- silver zinc indium sulfide (AgZn3InS5) in P1, #1, at 1 gigapascals: r2SCAN a-axis length 6.406 Å, b 6.755 Å, c 10.34 Å, calculated density 4.546 g cm⁻³, average nearest-neighbor distance 2.349 Å, smallest first-neighbour distance of indium 2.448 Å
- Sc4AsSe3 in Cmmm, +1% biaxial strain in the (001) plane: HSE06 mean atomic volume 21 Å^3/atom
- zinc blende BP in F-43m, #216: HSE06+BSE 589 nm refractive index with excitonic contributions included 3.225; vs observed: refractive index 3.26 (at 514.5 nm, 298 K, Brewster angle)
- cesium magnesium rhodium chloride (CsMgRhCl6) in P312, #149: PET-OMAD-S (machine-learned potential) heat of formation -1.4 eV/atom
- molybdenum tungsten nitride (MoWN2) in P-6m2, #187: HSE06 (remark: doubtful: it includes the strain energy of another functional's geometry) heat of formation 0.2 eV/atom
- Cu2TeBr6 in R-3, #148, +1.2% strain applied along the [1-100] axis: rev-vdW-DF2 mean atomic volume 29 Å^3/atom
- Ni2STe in P-4m2, #115, cell parameters taken from Cu2STe: PET-OMat-S (machine-learned potential) (remark: without LO-TO splitting) highest Γ-point phonon frequency 317 cm⁻¹
- Ni4CaS6O2 in R-3m, #166: HSE03 (remark: doubtful: the cell and its end members may not have kept one structure) mixing energy relative to CaNi4O8 and CaNi4S8 in the R-3m structure 115.6 meV atom⁻¹
- Pb2Sb2O4BrCl in Amm2, +0.8% uniaxial strain along [001]: BEEF-vdW strain energy 0.081 meV atom⁻¹, uniaxial stress (+ tensile, − compressive) 0.287 GPa
- CoGe2 in Cmce, +5.4% shear strain between [001] and [100]: HSE06 theoretical energy band gap 0.0 eV; vs observed: unstrained CoGe2 (phase not stated): band gap 0 eV (metallic, no gap)
- Mn2Cd2SeTe3 in P3m1, #156: HSE03 (remark: not the ground state) highest spin moment of any atom 4.671 μB
- silver tin gallium fluoride (AgSnGaF6) in P312, #149: r2SCAN lowest optical-branch frequency at the BZ center (negative for an imaginary mode) -55.54 cm⁻¹, average electronic part of the relative permittivity 2.912, zero-frequency electronic refractive index (directional average) 1.706, birefringence n_∥ − n_⊥ relative to the optic axis -0.015
- FeMnCo2Sc2Ge4 in C222, #21: HSE06 (remark: not the ground state) mean atomic volume 16 Å^3/atom
- Rb2SnTeO6 in R3: r2SCAN calculated density 5.101 g cm⁻³, average nearest-neighbor distance 2.113 Å, a-axis length 5.467 Å, c 19.36 Å, average nearest-neighbor distance at the 6-coordinate Rb site 2.895 Å
- Pb2Mg2Cs4As3P in Fmm2, #42, cell parameters taken from Cs4Mg2Cd2As3P: PBEsol average nearest-neighbor distance 3.046 Å, average nearest-neighbor distance at the 4-coordinate Pb site 2.850 Å
- AlSeH in P1, #1, cell parameters taken from GaSeH: r²SCAN+D3(BJ) lowest optical-branch frequency at the BZ center (negative for an imaginary mode) 64.53 cm⁻¹
- Ag-Cu-In compound AgCuIn in I4mm, #107: r2SCAN (remark: doubtful: it relaxed to a cell whose proportions differ from the given one's by over 8%) mean atomic volume 17 Å^3/atom
- Cu3AsS4 in I-42m, +3% uniaxial strain along [100]: r²SCAN+rVV10 density of states N(E) averaged over approximately E_F ± 0.2 eV 0.083 states/eV per atom, strain energy 3.092 meV atom⁻¹, uniaxial stress (+ tensile, − compressive) 1.858 GPa
- zirconium titanium platinum silicide (ZrTiPt2Si2) in P-4m2, #115, -1.6% (100) biaxial strain: PBEsol theoretical energy band gap 0.9 eV
- Al3B2P3As2 in R3m, #160, -1.5% (0001) biaxial strain: HSE06 theoretical energy band gap 0.8 eV
- IrPdGeSi in P4mm, #99: HSE06 theoretical energy band gap 0.0 eV
- Rb-Pt compound Rb2Pt in Fm-3m, #225: PBE0 theoretical minimum direct band gap 3.012 eV
- Cu2Sb-type AlMnGe, uniaxial ε_[001] = +2%, ε_⊥ = 0: PBEsol net spin moment 0.6 Bohr magnetons per atom; vs observed: AlMnGe (P4/nmm): net moment 0.567 μB/atom (extrapolated to 0 K, by magnetisation measurements, on a single crystal)
- Y-Sc-Cu compound Y3ScCu4 in P4/mmm, #123: LDA (remark: doubtful: it includes the strain energy of another functional's geometry) heat of formation -0.2 eV/atom
- PtNiB2 in Pmn21: PET-OMat-S (machine-learned potential) lowest optical-branch frequency at the BZ center (negative for an imaginary mode) 88.12 cm⁻¹
- Cu2MgSiSeTe3 in Cm, #8: PBEsol lowest optical-branch frequency at the BZ center (negative for an imaginary mode) 44.65 cm⁻¹
- Ni-Pt-Cu compound NiPt2Cu in Pmmm, #47: r2SCAN net spin moment 0.4 Bohr magnetons per atom
- Ta-Rh-Ni compound TaRhNi4 in F-43m, #216: SevenNet-0 (machine-learned potential) lowest optical-branch frequency at the BZ center (negative for an imaginary mode) -27.89 cm⁻¹
- Ti-Mo compound TiMo2 in Cmcm, #63: r2SCAN calculated density 8.447 g cm⁻³, average nearest-neighbor distance 2.708 Å, a-axis length 4.400 Å, b 13.58 Å, c 3.156 Å, average nearest-neighbor distance at the 8-coordinate Ti site 2.761 Å
- magnesium cadmium tin sulfide (MgCdSnS3) in P3m1, #156: r2SCAN (remark: without LO-TO splitting) highest Γ-point phonon frequency 297 cm⁻¹
- B4N2PAs in P3m1, #156: r²SCAN-L heat of formation -0.1 eV/atom
- B1 CaTe: r2SCAN a-axis length 6.380 Å, calculated density 4.288 g cm⁻³, average nearest-neighbor distance 3.190 Å, avg. distance from Te to its 6 NNs 3.190 Å; vs observed: a = 6.34 Å (rock-salt, 298 K), density 4.33 g/cm³ (B1)